1. GaN: GaN with 2 C added and 1 N removed, structure 938499: r²SCAN energy from the start -0.62 eV
2. Nowotny–Juza LiMgAs: r2SCAN+rVV10 volume 19.4 Å³ per atom
3. AcRhN (P4/mmm): r²SCAN formation energy -0.92 eV per atom
4. tetragonal RbBF4 (P42/nmc, #137): an estimate of Eu²⁺'s light (r2SCAN+U ΔSCF and a learned potential's force constants, scaled to measurement) estimated energy of Eu²⁺'s 5d-4f emission 3.59 eV
5. orthorhombic PbUO4 (Pbcm, #57): r²SCAN volume 15.3 Å³ per atom
6. α-Dy2S3(201) surface: r²SCAN (remark: may be polar) surface energy 0.84 J/m²
7. orthorhombic Na2ZnS2 (Ibam, #72): HSE06 computed least direct gap 3.57 eV
8. hexagonal Hf2ZrB6 (P6/mmm, #191): r²SCAN net magnetic moment 0.00 μB per atom
9. monoclinic Ba2ZnAsN (P21/m, #11): r²SCAN electronic permittivity by r2SCAN 8.22
10. Gd2Ru5B4 (Fmmm): r²SCAN density 9.46 g/cm³, energy above competing phases 20 meV/atom, cohesive energy 6.36 eV/atom, states at Fermi level 0.57 per eV per atom
11. rhombohedral TiHCl (R-3m, #166): r2SCAN+rVV10 formation energy -1.17 eV per atom
12. tetragonal Li2BeSiTe4 (I-4, #82): r²SCAN net magnetic moment 0.00 μB per atom
13. carbon-doped InP with a dopant concentration of 4×10¹³ cm⁻³ under an applied strain of +0.6%: VASP (PBEsol) (remark: the next with an even envelope) splitting to the next level 24.1 meV
14. tetragonal InAlSe2 (I4/mcm, #140): r²SCAN net magnetic moment 0.00 μB per atom
15. trigonal PbSn2S6(11-21) surface (P-31m, #162): r2SCAN+rVV10 surface energy 0.34 J/m²
16. gamma-TaON: HSE06 computed least direct gap 3.66 eV [measured: smallest direct gap 2.59 eV (powder, optical)]
17. tetragonal BaRhIrSb2 (I-4m2, #119): r2SCAN+rVV10 density 9.16 g/cm³, energy above competing phases 51 meV/atom, cohesive energy 4.91 eV/atom, states at Fermi level 0.52 per eV per atom
18. NaCl-type LaTe: r2SCAN+rVV10 net magnetic moment 0.00 μB per atom
19. Au deposited at 320 K and 0.001 ML/s on Pd(100) under +2% strain: VASP (PBE) terrace barrier 0.644 eV, log10 of the islands per cm² 12.39, seed left bare at 1 ML 1.14 %, atoms swapped into the seed 0.9 %
20. tetragonal UAsTe (P4/nmm, #129), face: (0 0 1): r²SCAN mean surface energy of the equilibrium shape 0.40 J/m², share of the equilibrium shape on its main form of face 57 %, flatness of the equilibrium shape 3.15, elongation of the equilibrium shape 1, share of the equilibrium shape on {001} 57 %
21. orthorhombic BiOF (Fddd, #70): PBEsol formation energy -1.82 eV per atom
22. 10 nm Ga28In8N36 film with Li–O defect complexes: VASP (HSE06 on PBE+U geometries) level above the valence edge 0.7853 eV, log10 of the SRH lifetime -5.94 s
23. TaC electrode on a dielectric bilayer of 1.8 nm HfO2 and 0.5 nm SiO2 with 1 scandium, 3 nitrogen and 4 hafnium atoms in the capping, oxygen and contact planes respectively: our DFT code (PBE) threshold voltage 0.112 V, log10 of the gate leakage -1.89 A/cm², channel charge 11.1 10¹²/cm², effective work function 4.31 eV, work of separation 7.64 J/m²
24. CaBe2Ge2-type BaPt2As2: r²SCAN formation energy -0.85 eV per atom